We ran GGA-PBEsol on La3Au3Sb4 (I-43d) (compare: elements) and found that its GGA-PBEsol atomic volume is 25.57 Å³ per atom and its E_f (PBEsol) is -0.987 eV/atom.
We ran GGA-PBEsol on Hf7O8N4 (P1) (compare: mixture) and found that its GGA-PBEsol atomic volume is 11.79 Å³ per atom and its E_f (PBEsol) is -2.862 eV/atom.
We ran GGA-PBEsol on AuCu3-type MgPd3 (compare: elements) and found that its GGA-PBEsol atomic volume is 14.90 Å³ per atom and its E_f (PBEsol) is -0.459 eV/atom.
When Li3DyS3 (Pm) (compare: mixture) is calculated with GGA-PBEsol (remark: 4f levels left out), the GGA-PBEsol atomic volume is 18.94 Å³ per atom and the E_f (PBEsol) is -1.621 eV/atom.
We ran GGA-PBEsol on Y2Rh3Si (R-3m) (compare: mixture) and found that its GGA-PBEsol atomic volume is 16.83 Å³ per atom and its E_f (PBEsol) is -0.983 eV/atom.
When Ru7B3 (P6_3mc) (compare: mixture) is calculated with GGA-PBEsol, the GGA-PBEsol atomic volume is 11.18 Å³ per atom and the E_f (PBEsol) is -0.144 eV/atom. Experiment gives it a volume of 11.37 Å³/atom (diffraction).
When SmZn5 (P6/mmm) (compare: unasked) is calculated with GGA-PBEsol (remark: 4f levels left out), the GGA-PBEsol atomic volume is 16.55 Å³ per atom and the E_f (PBEsol) is -0.318 eV/atom. As measured, it has a volume of 17.68 Å³/atom (diffraction).
When Sc2Ir5AlB2 (P4/mbm) (compare: elements) is calculated with GGA-PBEsol, the GGA-PBEsol atomic volume is 13.09 Å³ per atom and the E_f (PBEsol) is -0.930 eV/atom.
We ran GGA-PBEsol on Bi4O5Se (P2/c) (compare: mixture) and found that its GGA-PBEsol atomic volume is 17.50 Å³ per atom and its E_f (PBEsol) is -1.110 eV/atom.
When LuOCl (P4/nmm) (compare: structure) is calculated with GGA-PBEsol, the GGA-PBEsol atomic volume is 15.60 Å³ per atom and the E_f (PBEsol) is -3.070 eV/atom. Experimentally, LuOCl (R-3m) has a formation enthalpy of -976.9 kJ/mol (powder, average of published experimental values).
When BaAg2(CN)4 (I4/mmm) (compare: mixture) is calculated with GGA-PBEsol, the GGA-PBEsol atomic volume is 19.47 Å³ per atom and the E_f (PBEsol) is 0.088 eV/atom.
We ran GGA-PBEsol on C-type AlP3O9 (Cc) (compare: mixture) and found that its GGA-PBEsol atomic volume is 11.61 Å³ per atom and its E_f (PBEsol) is -2.418 eV/atom. As measured, it has a volume of 11.39 Å³/atom (diffraction).
When LaPtGe (I4_1md) (compare: elements) is calculated with GGA-PBEsol, the GGA-PBEsol atomic volume is 22.42 Å³ per atom and the E_f (PBEsol) is -1.089 eV/atom.
When Be28Al3C14N3 (Imm2) (compare: mixture) is calculated with GGA-PBEsol, the GGA-PBEsol atomic volume is 7.19 Å³ per atom and the E_f (PBEsol) is -0.378 eV/atom.
When Ca2(OH)4·3H2O (C2) (compare: mixture) is calculated with GGA-PBEsol, the GGA-PBEsol atomic volume is 8.80 Å³ per atom and the E_f (PBEsol) is -1.549 eV/atom.
When LiTlO2 (I4_1/amd) (compare: structure) is calculated with GGA-PBEsol, the GGA-PBEsol atomic volume is 11.93 Å³ per atom and the E_f (PBEsol) is -1.164 eV/atom.
When LiScZrO4 (Pmc21) (compare: mixture) is calculated with GGA-PBEsol, the GGA-PBEsol atomic volume is 11.77 Å³ per atom and the E_f (PBEsol) is -3.221 eV/atom.
We ran GGA-PBEsol on KFe4Se4 (Amm2) (compare: mixture) and found that its GGA-PBEsol atomic volume is 21.03 Å³ per atom, its E_f (PBEsol) is -0.403 eV/atom and its maximum local magnetic moment (PBEsol) is 1.52 μB.
When Rb2HfZr3O9 (R3m) (compare: mixture) is calculated with GGA-PBEsol, the GGA-PBEsol atomic volume is 15.26 Å³ per atom and the E_f (PBEsol) is -3.094 eV/atom.
We ran GGA-PBEsol on NdSmO3 (Cmc21) (compare: mixture) (remark: 4f levels left out) and found that its GGA-PBEsol atomic volume is 15.14 Å³ per atom and its E_f (PBEsol) is -3.399 eV/atom.
We ran GGA-PBEsol on LiLuGe2O6 (P-31c) (compare: mixture) and found that its GGA-PBEsol atomic volume is 10.14 Å³ per atom and its E_f (PBEsol) is -2.302 eV/atom.
When Na3La3Mo20S46 (P1) (compare: mixture) is calculated with GGA-PBEsol, the GGA-PBEsol atomic volume is 19.05 Å³ per atom and the E_f (PBEsol) is -1.089 eV/atom.
When Ni2Ta6C3S6 (P-3m1) (compare: mixture) is calculated with GGA-PBEsol, the GGA-PBEsol atomic volume is 14.36 Å³ per atom and the E_f (PBEsol) is -0.901 eV/atom.
We ran GGA-PBEsol on RbMnFeS3 (C222_1) (compare: mixture) and found that its GGA-PBEsol atomic volume is 22.04 Å³ per atom, its E_f (PBEsol) is -0.809 eV/atom and its maximum local magnetic moment (PBEsol) is 2.22 μB.
We ran GGA-PBEsol on ZrPtSi (Pnma) (compare: mixture) and found that its GGA-PBEsol atomic volume is 16.06 Å³ per atom and its E_f (PBEsol) is -1.241 eV/atom. As measured, ZrPtSi (Pnma) has a volume of 16.17 Å³/atom (295 K, diffraction).
When L12 La3In (Pm-3m) (compare: elements) is calculated with GGA-PBEsol, the GGA-PBEsol atomic volume is 30.61 Å³ per atom, the E_f (PBEsol) is -0.325 eV/atom and the maximum local magnetic moment (PBEsol) is 0.00 μB. In experiments on it, the volume is 32.88 Å³/atom (diffraction).
We ran GGA-PBEsol on SiPN3 (Cc) (compare: mixture) and found that its GGA-PBEsol atomic volume is 11.30 Å³ per atom and its E_f (PBEsol) is -0.777 eV/atom.
We ran GGA-PBEsol on UNS (P4/nmm) (compare: unasked) and found that its GGA-PBEsol atomic volume is 15.02 Å³ per atom, its E_f (PBEsol) is -1.540 eV/atom and its maximum local magnetic moment (PBEsol) is 0.80 μB.
When K2Be5C3N8 (Pmm2) (compare: mixture) is calculated with GGA-PBEsol, the GGA-PBEsol atomic volume is 13.75 Å³ per atom and the E_f (PBEsol) is -0.730 eV/atom.
We ran GGA-PBEsol on Ba2BC2N2(CN) (Cm) (compare: mixture) and found that its GGA-PBEsol atomic volume is 17.95 Å³ per atom and its E_f (PBEsol) is -0.336 eV/atom.
When VWC2 (P6_3/mmc) (compare: mixture) is calculated with GGA-PBEsol, the GGA-PBEsol atomic volume is 9.60 Å³ per atom and the E_f (PBEsol) is -0.383 eV/atom.
We ran GGA-PBEsol on cotunnite-type ZrO2 (Pnma) (compare: structure) and found that its GGA-PBEsol atomic volume is 9.94 Å³ per atom and its E_f (PBEsol) is -3.454 eV/atom. Experiment gives ZrO2 (P21/c) a volume of 11.73 Å³/atom (298 K, diffraction). Experiment gives ZrO2 (phase not stated) a formation enthalpy of -1097 kJ/mol (298 K).